DFT results

According to HSE06@PBE, the (010) surface of HfSiO4 [Cmmm] (16.4 Å film) has a theoretical band gap of 3.41 eV. When bulk HfSiO4 (amorphous) is measured, the band gap is 6.0 eV.
According to HSE06@PBE, In3Ga3S2Se4 [Cm] has a theoretical band gap of 1.21 eV.
At the PBE level, a (100) slab of orthorhombic Pd2SnGe [Pmn2_1] (5.4 Å film) shows a theoretical band gap of 0.00 eV.
At the SCAN level, cubic gallium antimonide shows a theoretical band gap of 0.24 eV. In the lab, GaSb (F-43m) shows a band gap of 0.68 eV (zinc-blende, direct).
At the r2SCAN+D3(BJ) level, monoclinic VSnS4 [C2/m] shows a theoretical band gap of 0.00 eV.
At the HSE06@PBE level, a (11-20) slab of trigonal MgHgZnS3 [P3m1] (7.9 Å film) shows a theoretical band gap of 2.86 eV.
According to rev-vdW-DF2, a sheet of 2H-WSSe [P63mc] (1 layer) has a theoretical band gap of 1.77 eV. Measurements on WSSe (P3m1) find an optical gap of 1.9 eV (film, 1 layer, 0 K, photoluminescence).
According to LDA (VWN), an isolated sheet of r-boron nitride (4 layers) has a theoretical band gap of 3.88 eV. As measured, BN (R3m) has an optical gap of 6.15 eV (film, 1 layer, 4 K, deep-UV reflectance contrast).
According to r2SCAN, the (11-20) surface of NiAl [R-3m] (6.8 Å film) has a theoretical band gap of 0.00 eV. In experiments on bulk NiAl (CsCl structure, Pm-3m), the band gap is 0 eV (metallic, no gap).
At the PBEsol level, vacancy-ordered double perovskite rubidium hexachloropalladate shows a theoretical band gap of 1.20 eV.
According to GW (G₀W₀@PBE), tetragonal Pb2SeS [P4/mmm] has a theoretical band gap of 0.65 eV. Experiment gives PbS0.5Se0.5 (alloy, Fm-3m) a band gap of 0.33 eV (300 K).
According to PBE+U, cubic MgZnRh4O8 [F-43m] has a theoretical band gap of 0.81 eV.
According to HSE06@PBE, the (110) surface of InGa2P3 [Cmc21] (11.7 Å film) has a theoretical band gap of 2.18 eV.
At the PBE level, a (010) slab of orthorhombic TaNbSb2 [Imm2] (7.4 Å film) shows a theoretical band gap of 0.00 eV.
At the LDA level, a (001) slab of monoclinic Sn4Ge3 [C2/m] (12.1 Å film) shows a theoretical band gap of 0.00 eV.
According to HSE06@PBE, a (001) slab of orthorhombic cesium triiodide [Pnma] (10.1 Å film) has a theoretical band gap of 2.76 eV. In the lab, bulk CsI3 (Pnma) shows a band gap of 1.79 eV (single crystal).
According to PBE0@PBE, rhombohedral GaAlO3 [R-3] has a theoretical band gap of 6.20 eV. When GaAlO3 (alloy, R-3c) is measured, the band gap is 6.45 eV (film, XPS energy-loss onset).
According to HSE06, an isolated sheet of rhombohedral antimony triselenide [R-3m] (3 layers) has a theoretical band gap of 0.52 eV. In the lab, bulk Sb2Se3 (phase not stated) shows a band gap of 1.18 eV (direct).
At the PW91 level, a (100) slab of t-hafnia (9.0 Å film) shows a theoretical band gap of 3.09 eV. Measurements on bulk HfO2 (monoclinic, P21/c) find a band gap of 5.7 eV.
At the HSE06@PBE level, an isolated sheet of rhombohedral gallium telluride [R3m] (2 layers) shows a theoretical band gap of 1.36 eV. When GaTe (C2/m) is measured, the band gap is 1.67 eV (nanostructure, 4 layers, room-temperature photoluminescence peak).
At the LDA level, InAg2Sb [Pmm2] shows a theoretical band gap of 0.00 eV.
At the LDA level, a (110) slab of chalcopyrite copper gallium diselenide (6.0 Å film) shows a theoretical band gap of 0.76 eV. Experiment gives bulk CuGaSe2 (chalcopyrite, I-42d) a band gap of 1.68 eV.
At the HSE03 level, trigonal CdZnSeTe [P3m1] shows a theoretical band gap of 0.54 eV.
According to r2SCAN, monoclinic HZO [P2_1/c] has a theoretical band gap of 4.20 eV.